Compound & Space group & Case & Functional & Remark & Result & experiment \\
\hline
Sc-Pd-Zn-Al compound ScPdZnAl & No. 216 & - & PW91 & - & energy of formation -0.7 eV per atom & - \\
Zr2CS2 & No. 139 & - & LDA & - & volume 19 Å³ per atom & - \\
In3BP4 & P-43m & at 1 GPa & GGA-PBEsol & - & volume 21 Å³ per atom & - \\
ZrMoN2 & P-6m2 & +0.5% uniaxial strain along [1-100] & SCAN & - & density of states within about 0.2 eV of the Fermi level 0.446 states/eV per atom; mean Fermi velocity 2.659 10⁵ m/s & - \\
wurtzite beryllium oxide & - & biaxially strained by -1% in the (0001) plane & GGA-PBEsol & - & static permittivity 7 & unstrained BeO (P63mc): static permittivity = 6.7 (at 10 GHz) \\
K4MgCo3F12 & C2 & - & r²SCAN & - & largest spin moment on one atom 2.760 μB & - \\
SnSi11 (tin silicide) & No. 115 & +3% biaxial strain in (001), no Poisson relaxation & GFN1-xTB (tight binding) & - & lowest optical phonon at the zone centre (negative if imaginary) 57.70 cm⁻¹ & - \\
SiGe5 & No. 119 & under 4.5 GPa & rev-vdW-DF2 & - & calculated smallest direct gap 0.481 eV & - \\
Ba3HfTi2O9 (barium hafnium titanium oxide) & No. 164 & - & MACE-MPA-0 (machine-learned potential) & - & shear modulus (Hill average) 98.88 GPa; Young's modulus (Hill average) 246.9 GPa; elastic constant C11 300.9 GPa; elastic constant C12 99.48 GPa; elastic constant C13 92.09 GPa; elastic constant C33 302.4 GPa & - \\
Ru4SiPb & No. 187 & - & GGA-PBE & - & density of states within about 0.2 eV of the Fermi level 1.390 states/eV per atom; spin polarisation near the Fermi level -30.23 %; largest spin moment on one atom 0.620 μB & - \\
CsSnI2Br perovskite & P4/mmm & +2% uniaxial strain along [100] & GGA-PBEsol & - & uniaxial stress, positive in tension 0.813 GPa & - \\
WMoO6 (tungsten molybdenum oxide) & No. 4 & [010] axis strained uniaxially by -0.75% & PET-MAD-S 1.6 (machine-learned potential) & - & volume 14 Å³ per atom & - \\
LaRu3Si2 (lanthanum ruthenium silicide) & No. 191 & - & GGA-PBE & doubtful: it includes the strain energy of another functional's geometry & energy of formation -0.6 eV per atom & - \\
Pb3Sn3S5Se & No. 8 & biaxially strained by -3% in the (001) plane & GGA-PBEsol & doubtful: the cells may differ in a second way, such as a distortion that only some of them made, so their differences needn't come from the stated change & energy relative to the unstrained cell 11.96 meV/atom & - \\
Cd2HgSe3 (cadmium mercury selenide) & No. 156 & - & PET-OMAD-S (machine-learned potential) & - & energy of formation -0.4 eV per atom & - \\
Zr4CAs4 & No. 139 & biaxially strained by -3.6% in the (001) plane & PET-OMat-S (machine-learned potential) & - & volume 26 Å³ per atom & - \\
Ag3Cu5O4 & Cm & +1.5% biaxial strain in the (001) plane & vdW-DF-cx & - & calculated smallest direct gap 0.291 eV & - \\
Sr2FeMoO6 & Fm-3m & at 2 GPa & vdW-DF-cx & - & net moment 0.4 μB per atom & Sr2FeMoO6 (double perovskite, I4/m) at ambient pressure: saturation moment per atom = 0.39 μB (highly B-site ordered sample, highest value obtained) \\
gallium triiodide (GaI3) & - & two-dimensional crystal & GGA-PBEsol & without LO-TO splitting & top optical phonon 216 cm⁻¹ & - \\
Co2HfWO8 (cobalt hafnium tungsten oxide) & No. 38 & - & HSE & not the ground state & net moment 0.7 μB per atom & - \\
PbSiCSn & P3m1 & at 2 GPa & LDA & - & density of states within about 0.4 eV of the Fermi level 0.347 states/eV per atom & - \\
RbLuSe2 (rubidium lutetium selenide) & No. 166 & +4.5% shear deformation between [11-20] and [1-100] & HSE06@PBE & - & calculated band gap 2.8 eV & - \\
gallium phosphide (GaP) & - & two-dimensional crystal & PBE+D3 & - & ionization potential 5.4 eV & - \\
SC16 gallium arsenide & - & under 1 GPa & GGA-PBEsol & doubtful; without LO-TO splitting & top optical phonon 254 cm⁻¹ & GaAs (F-43m) at ambient pressure: highest zone-centre phonon = 267.5 cm⁻¹ (zone-centre TO phonon) \\
spinel MnIn2O4 & - & - & PBE+U & - & energy of formation -2.0 eV per atom & - \\
Ba2ZrSnO6 (barium zirconium tin oxide) & No. 225 & - & rigid-ion Morse (force field) & - & volume 14 Å³ per atom & - \\
tetragonal silicon disulfide & No. 122 & - & r²SCAN & - & calculated band gap 3.5 eV & - \\
platinum diselenide (PtSe2) & - & two-dimensional crystal, lattice parameters set to PtS2 values & LDA & - & electron affinity 4.2 eV & - \\
CsRb2MnF7 (cesium rubidium manganese fluoride) & No. 127 & - & r²SCAN & - & net moment 0.3 μB per atom & - \\
tin dioxide (SnO2) & No. 180 & - & r2SCAN+D3(BJ) & - & calculated smallest direct gap 2.704 eV & SnO2 (P42/mnm): band gap = 3.5 eV (approximate) \\
vanadium monoxide (VO) & No. 119 & lattice parameters set to FeO values & r2SCAN+rVV10 & - & density of states within about 0.4 eV of the Fermi level 0.530 states/eV per atom; largest spin moment on one atom 1.303 μB & - \\
cubic boron phosphide & - & - & AM05 & - & shear modulus (Hill average) 158.0 GPa; Young's modulus (Hill average) 359.2 GPa; elastic constant C11 333.2 GPa; elastic constant C12 80.36 GPa; elastic constant C44 183.5 GPa & shear modulus = 136 GPa, Young's modulus = 324 GPa, C11 = 315 GPa (zincblende), C12 = 100 GPa (zincblende, 298 K, Brillouin scattering), C44 = 160 GPa (293 K) \\